{"formula": "Sn5Pb3S2Se2Te4", "sg": "P1", "xc": "PBEsol", "formation energy from the elements [eV atom⁻¹]": -0.39}
{"formula": "monoclinic InGaScAlO6", "sg": "Cm, monoclinic", "xc": "PBE", "remark": "doubtful: it includes the strain energy of another functional's geometry", "formation energy from the elements [eV atom⁻¹]": -2.42}
{"formula": "monoclinic MnFeGa2F10", "sg": "C2/m, monoclinic", "xc": "PBEsol", "formation energy from the elements [eV atom⁻¹]": -2.51}
{"formula": "monoclinic HfTiO4", "sg": "C2/m, monoclinic", "xc": "PBEsol", "formation energy from the elements [eV atom⁻¹]": -3.39, "expt.": "HfTiO4 (orthorhombic alpha-PbO2 type, disordered, Pbcn): formation enthalpy = -2034 kJ/mol (powder, 298 K, oxide-melt solution calorimetry with tabulated oxide enthalpies)"}
{"formula": "WO3", "sg": "P4/nmm", "xc": "PBE", "formation energy from the elements [eV atom⁻¹]": -2.16, "expt.": "WO3 (P21/c): formation enthalpy = -841 kJ/mol, or -2.179 eV/atom (298 K)"}
{"formula": "r-BN", "sg": "R3m, rhombohedral", "xc": "PET-OMat-S (machine-learned potential)", "remark": "doubtful: it includes the strain energy of another functional's geometry", "formation energy from the elements [eV atom⁻¹]": -1.32, "expt.": "formation enthalpy = -247.6 kJ/mol (r-BN (rhombohedral), 298 K, derived from measured w-BN to r-BN transformation enthalpy, transformation enthalpy calorimetry)"}
{"formula": "Mg5HgSTe3Se2", "sg": "Cm", "xc": "PBE", "remark": "doubtful: it includes the strain energy of another functional's geometry", "formation energy from the elements [eV atom⁻¹]": -0.92}
{"formula": "orthorhombic SnGeSi6O16", "sg": "Fmmm, orthorhombic", "xc": "PBE+D3(BJ)", "remark": "doubtful: it includes the strain energy of another functional's geometry", "formation energy from the elements [eV atom⁻¹]": -2.38}
{"formula": "tetragonal Na2CdSnTe4", "sg": "I-42m, tetragonal", "xc": "PET-OMAD-S (machine-learned potential)", "formation energy from the elements [eV atom⁻¹]": -0.50}
{"formula": "CdTlIn3As4Se", "sg": "R3m", "xc": "MACE-MPA-0+D3(BJ) (machine-learned potential)", "formation energy from the elements [eV atom⁻¹]": -0.19}
{"formula": "monoclinic Cs3Rb5O4", "sg": "Cm, monoclinic", "xc": "SevenNet-l3i5+D3(BJ) (machine-learned potential)", "formation energy from the elements [eV atom⁻¹]": -1.05}
{"formula": "monoclinic In4Al3GaN8", "sg": "Pm, monoclinic", "xc": "LDA", "formation energy from the elements [eV atom⁻¹]": -0.92}
{"formula": "orthorhombic MgCd3HgTe5", "sg": "Imm2, orthorhombic", "xc": "PBE", "formation energy from the elements [eV atom⁻¹]": -0.48}
{"formula": "monoclinic Hf3NiSi4", "sg": "Pm, monoclinic", "xc": "LDA", "remark": "doubtful: it includes the strain energy of another functional's geometry", "formation energy from the elements [eV atom⁻¹]": -0.62}
{"formula": "monoclinic TaWMoAs2P", "sg": "Cm, monoclinic", "xc": "r2SCAN", "remark": "doubtful: it includes the strain energy of another functional's geometry", "formation energy from the elements [eV atom⁻¹]": -0.39}
{"formula": "monoclinic CdBiS2I", "sg": "C2/m, monoclinic", "xc": "r2SCAN+rVV10", "remark": "doubtful: it includes the strain energy of another functional's geometry", "formation energy from the elements [eV atom⁻¹]": -0.71}
{"formula": "triclinic HfZr3O4S2Te2", "sg": "P1, triclinic", "xc": "MACE-MPA-0 (machine-learned potential)", "formation energy from the elements [eV atom⁻¹]": -2.28}
{"formula": "trigonal In3GaTe2Se2", "sg": "P3m1, trigonal", "xc": "PBE+D3(BJ)", "formation energy from the elements [eV atom⁻¹]": -0.37}
{"formula": "monoclinic Ga2Al3P5", "sg": "Cm, monoclinic", "xc": "r2SCAN", "formation energy from the elements [eV atom⁻¹]": -0.65}
{"formula": "tetragonal NaLiGa2Te4", "sg": "I-4, tetragonal", "xc": "SevenNet-l3i5 (machine-learned potential)", "formation energy from the elements [eV atom⁻¹]": -0.60}
{"formula": "antiperovskite Ca3PbO", "sg": "Pm-3m", "xc": "MS2", "remark": "doubtful: it includes the strain energy of another functional's geometry", "formation energy from the elements [eV atom⁻¹]": -1.59}
{"formula": "tetragonal Na2CdSnS4", "sg": "I-42m, tetragonal", "xc": "r2SCAN", "remark": "doubtful: it includes the strain energy of another functional's geometry", "formation energy from the elements [eV atom⁻¹]": -0.92}
{"formula": "monoclinic CsRbLi4I6", "sg": "C2/m, monoclinic", "xc": "r2SCAN", "remark": "doubtful: it includes the strain energy of another functional's geometry", "formation energy from the elements [eV atom⁻¹]": -1.63}
{"formula": "TaNbW2", "sg": "P2/m", "xc": "PBE", "remark": "doubtful: it includes the strain energy of another functional's geometry", "formation energy from the elements [eV atom⁻¹]": -0.04}